Computed values

Within HSE, Se3O4 (R-3) is found to have a theoretical band gap of 3.30 eV.

YAl(BO3)2 (R-3) was studied in an estimate of Ce³⁺'s light (PBEsol ΔSCF and a learned potential's force constants), where its estimated Stokes shift of the Ce³⁺ emission equals 0.19 eV and its estimated FWHM of each of the two Ce³⁺ emission bands at 300 K equals 187 meV.

Within r²SCAN, BaTi15C12S6 (P-31m) is found to have a volumetric mass density of 4.34 g/cm³, a decomposition energy (negative if stable) of 73 meV per atom, an atomization energy per atom of 6.53 eV/atom and a density of states at the Fermi level of 0.13 per eV per atom.

Within r²SCAN, Ca2AuBi (P2_1/m) is found to have a bulk elastic modulus of 44 GPa.